DFT results

When a neutral Br self-interstitial in CdCl2-type cadmium dibromide (R-3m) (36-atom cell, Br-rich) is calculated with MACE-MPA-0+D3(BJ) (machine-learned potential), the formation enthalpy is 1.22 eV. When a slab model of the (001) surface of CaMoO4 (calcium molybdenum oxide) (about 8 Å thick) is calculated with LDA, the electron affinity (EA) is 4.46 eV. When CoV2Se4 (010) (C2/m) (6.7 Å film) is calculated with r²SCAN, the calculated energy band gap is 0.00 eV. When Sb substituting for Pt in LiPtF6 (R-3) (1 in 4) is calculated with revTPSS (remark: doubtful), the DOS within ~0.4 eV of EF is 0.471 states/eV per atom. We ran GGA-PBE on MgLaAuAl (F-43m) and found that its DOS within ~0.4 eV of EF is 0.429 states/eV per atom. We ran r²SCAN on a (100) film of OsSb2 (about 9 Å thick, with Bi for the outermost Sb) and found that its electron work function is 4.39 eV. When neutral Li in an interstitial position in B3 beryllium selenide (32-atom cell) is calculated with PBE0 (remark: doubtful), the total spin magnetic moment of the cell is 0.250 Bohr magnetons and the largest on-site spin moment is 0.007 Bohr magnetons. We ran PET-MAD-S 1.6+D3(BJ) (machine-learned potential) on Hf4TiSe10 (C2/m) and found that its Voigt–Reuss–Hill shear modulus is 25.30 GPa, its Young's modulus (Voigt–Reuss–Hill average) is 61.68 GPa and its ν_VRH is 0.219. We ran GGA-PBE on GeSiN2O (P21) and found that its cell volume per atom is 13.2 Å^3/atom. When a neutral F self-interstitial in rutile zinc(II) fluoride (24-atom cell, F-rich) is calculated with r²SCAN+D3(BJ) (remark: doubtful: it includes the strain energy of another functional's geometry), the formation enthalpy is 1.10 eV. When SiO2 (silicon(IV) oxide) (I-4) is calculated with HSE06@PBE, the calculated energy band gap is 7.43 eV. Experiment gives SiO2 (phase not stated) a band gap of 8.95 eV. When YTaSi2 (010) (Pmc21) (5.3 Å film) is calculated with r²SCAN, the calculated energy band gap is 0.00 eV. When the (10-10) surface of hcp Cd (P63/mmc) (10.2 Å film) is calculated with CHGNet 0.3.0 (machine-learned potential), the specific surface energy is 0.19 J m-2. In experiments on Cd (phase not stated), the mean surface energy is 0.67 J/m² (573 K). When Sn substituting for Bi (site 2 of 2) in Bi2FeAlO6 (R3) (1 in 6) is calculated with GGA-PBE (remark: doubtful), the substitution energy is -0.03 eV. We ran r²SCAN+D3(BJ) on a neutral Te interstitial in Sb6STe8 (P-1) (30-atom cell, from the pure elements) (remark: doubtful: it includes the strain energy of another functional's geometry) and found that its formation enthalpy is 2.67 eV. We ran PW91 on a (010) film of ZrSiN2F2 (about 7 Å thick (on the ordered crystal's own axes)) and found that its valence band maximum below the vacuum level is 5.97 eV. We ran GGA-PBEsol on HfTa2Ge2Si4 (C222) and found that its cell volume per atom is 15.3 Å^3/atom. We ran PET-OMat-S (machine-learned potential) on Gd2ThFe9 (R3m) and found that its polycrystalline transverse sound velocity is 1.945 km/s and its θD from elastic constants is 260.9 K. We ran MACE-MPA-0 (machine-learned potential) on Sr2HfPbO6 (P4/mmm) and found that its c44 is 64.83 GPa and its highest phonon frequency at q = 0 for the cell used in the calculation is 736.2 cm⁻¹. When MgCdS2 (11-20) (P3m1) (6.0 Å film) is calculated with PET-OMAD-S (machine-learned potential), the specific surface energy is 0.50 J m-2. We ran GGA-PBE on face-centered cubic titanium and found that its DOS within ~0.4 eV of EF is 1.704 states/eV per atom. When YTaGa6 (I4mm) is calculated with GGA-PBE, the cell length a is 4.013 Å, the c is 17.82 Å, the mass density is 7.964 g cm⁻³, the mean distance to the closest neighbouring atom is 2.831 Å and the shortest interatomic distance is 2.810 Å. When the (010) surface of MgCd3O4 (Cm) (5.3 Å film) is calculated with LDA, the valence band maximum below the vacuum level is 6.03 eV. When a sheet of 3R-MoS2 (R3m) (3 layers) is calculated with r²SCAN (remark: doubtful), the valence band maximum below the vacuum level is 5.49 eV. Measurements on MoS2 (2H monolayer, P63/mmc) find an ionisation energy of 6.02 eV (monolayer, UPS). We ran PW91 on the (100) surface of Bi2O2Se (I4/mmm) (7.7 Å film) and found that its valence band maximum below the vacuum level is 4.89 eV. In experiments on Bi2O2Se (I4/mmm), the ionisation energy is 5.1 eV (n-type, valence band level). We ran GGA-PBE on a neutral Si-on-Ti antisite in TiIrSi (Pnma) (24-atom cell, from the pure elements) (remark: doubtful: it includes the strain energy of another functional's geometry) and found that its formation enthalpy is 3.34 eV. When Bi substituting for Te in Cd2SeTe (Pmn21) (12.5% Bi) is calculated with r²SCAN, the calculated occupied-unoccupied gap is 0.051 eV. We ran GGA-PBEsol on Cd substituting for Al in AlN (aluminium nitride) (F-43m) (1 in 16) and found that its cell length a is 4.417 Å, its average distance from the dopant site to its 4 nearest neighbors is 2.167 Å and its ΔV/V (per-atom volumes) is 2.729 %. When Pb4SnSeTe4 (Imm2) is calculated with revPBE, the calculated direct gap Eg,dir is 0.551 eV. We ran PBE0@PBE on HfSnS4 (110) (I41/a) (4.4 Å film) and found that its calculated energy band gap is 2.92 eV. When Ga substituting for Al (site 1 of 3) in InAlPAs (P3m1) (1 in 9) is calculated with GGA-PBEsol, the substitution energy is 0.32 eV. We ran GGA-PBEsol on VHfZrNbO8 (I-4) and found that its largest on-site spin moment is 1.318 Bohr magnetons.